Computed values

1. GaS, ultrathin sheet: PBE ionization potential 6.2 eV
2. rhombohedral CdPbSeTe (R3m): PBEsol energy of formation -0.4 eV per atom
3. tetragonal Cu2Ca3O4Cl2 (I4/mmm): SevenNet-l3i5 (machine-learned potential) (remark: doubtful: it includes the strain energy of another functional's geometry) energy of formation -2.0 eV per atom
4. rhombohedral MoSeTe (R3m), +4.5% shear strain between [1-100] and [11-20]: PBE+D3(BJ) mean distance to the nearest neighbour 2.582 Å, shortest distance from Te to its first shell of neighbours 2.694 Å, longest distance from Te to its first shell of neighbours 2.727 Å
5. monoclinic CoRu (Pm), +1.5% biaxial strain in the (001) plane, other dimensions held: PBEsol mean distance to the nearest neighbour 2.532 Å, shortest distance from Ru to its first shell of neighbours 2.531 Å, longest distance from Ru to its first shell of neighbours 2.648 Å
6. hexagonal SiO2 (P6422): LDA (remark: doubtful) hole mass (harmonic mean over directions) 2.876 m_e
7. monoclinic Zn6SSe5 (Cm): Stillinger-Weber (force field) (remark: without LO-TO splitting) top optical phonon 432 cm⁻¹
8. monoclinic Ge2STe (Pm), +2% biaxial strain in the (001) plane, other dimensions held: PBE energy relative to the unstrained cell 5.556 meV/atom, mean in-plane stress, positive in tension 1.593 GPa
9. FeNbS2Te2 (P-6m2): rev-vdW-DF2 energy of formation -0.3 eV per atom
10. SnGe6Pb (P3m1), +2.25% biaxial strain in the (0001) plane: LDA density of states within about 0.2 eV of the Fermi level 0.109 states/eV per atom, mean in-plane stress, positive in tension 2.531 GPa
11. monoclinic HgMg3Se4 (Pm): PBE hole mass (harmonic mean over directions) 0.390 m_e
12. zinc blende AlSb, on the lattice of GaSb: PBE (remark: doubtful) mean electron mass 0.17 electron masses [observed: unstrained AlSb (F-43m): electron mass = 0.39 m_e (300 K)]
13. L21 SnNi2Mn, +2% uniaxial strain along [110], other dimensions held: PBEsol mean distance to the nearest neighbour 2.578 Å, shortest distance from Mn to its first shell of neighbours 2.574 Å, longest distance from Mn to its first shell of neighbours 2.624 Å
14. rhombohedral Al2YLaO6 (R32), +1% uniaxial strain along [0001]: PET-MAD-S 1.6 (machine-learned potential) energy relative to the unstrained cell 1.159 meV/atom, uniaxial stress, positive in tension 3.508 GPa
15. trigonal CoWGe (P3112): BLYP energy of formation 0.3 eV per atom
16. orthorhombic AlInSc2N4 (Cmmm), +2% uniaxial strain along [100]: PBE mean electron mass 0.24 electron masses
17. NaCl-type BaS, +2% uniaxial strain along [001]: HSE06 calculated band gap 3.2 eV [observed: unstrained BaS (NaCl type, Fm-3m): band gap = 3.81 eV (single crystal, 2 K, indirect, X conduction band to Gamma valence band)]
18. cubic PbCsF3, +1.5% biaxial strain in the (001) plane: LDA volume 22 Å³ per atom [observed: unstrained PbCsF3 (Pm-3m): volume = 21.77 Å³/atom (diffraction)]
19. rock salt CdTe: r2SCAN elastic constant C44 19.16 GPa, Poisson's ratio (Hill average) 0.318, longitudinal speed of sound in a polycrystal 3.446 km/s, transverse speed of sound in a polycrystal 1.781 km/s, elastic Debye temperature 195.1 K [observed: CdTe (phase not stated): Debye temperature = 158 K (low-temperature limit); CdTe (zincblende, F-43m): Poisson's ratio = 0.41, longitudinal speed of sound = 3.4 km/s (300 K), transverse speed of sound = 1.7 km/s (300 K)]
20. monoclinic GaB4P5 (Cm), -1.2% biaxial strain in the (001) plane: HSE06@PBE calculated smallest direct gap 1.296 eV
21. tetragonal ZrHf2C3 (I4/mmm), on the lattice of Hf2TiC3: r2SCAN lowest optical phonon at the zone centre (negative if imaginary) 145.6 cm⁻¹
22. tetragonal Ru2MoZrN2 (P4mm): MACE-MPA-0 (machine-learned potential) energy of formation 0.2 eV per atom
23. trigonal Se (P3121), +1% uniaxial strain along [0001]: PBE+D3(BJ) calculated smallest direct gap 0.367 eV [observed: unstrained Se (P3221): smallest direct gap = 1.95 eV (at an unstated temperature)]
24. cubic AlCu2Ni (F-43m), at 3 GPa: PBEsol (remark: without LO-TO splitting) top optical phonon 325 cm⁻¹
25. KLaSn2O6 (Amm2), -2% biaxial strain in the (010) plane: PBEsol mean electron mass 0.19 electron masses
26. Co3Pt2Cu3 (P4mm): LAK density of states within about 0.2 eV of the Fermi level 0.488 states/eV per atom, spin polarisation near the Fermi level -59.49 %, largest spin moment on one atom 2.131 μB
27. orthorhombic Ni2Pd3PtFe2 (Pmm2), +1.6% biaxial strain in the (001) plane, other dimensions held: PBEsol calculated band gap 0.0 eV
28. hexagonal Fe2Se3O9 (P63/m): mBJ (remark: not the ground state) net moment 0.7 μB per atom
29. γ-GaSe (R3m), -1% biaxial strain in the (0001) plane: HSE06@PBE calculated band gap 1.9 eV [observed: unstrained GaSe (R3m): band gap = 2.0 eV]
30. tetragonal Sr2NaSiI (P4mm), +6.75% shear strain between [100] and [001]: r2SCAN energy relative to the unstrained cell 1.520 meV/atom, shear stress 0.165 GPa
31. tetragonal TiHfSr3O7 (I4mm), -1.5% uniaxial strain along [001]: PBEsol mean transverse strain 0.344 %
32. cubic In2PdLi (Fm-3m): LAK density of states within about 0.2 eV of the Fermi level 0.260 states/eV per atom, mean Fermi velocity 11.06 10⁵ m/s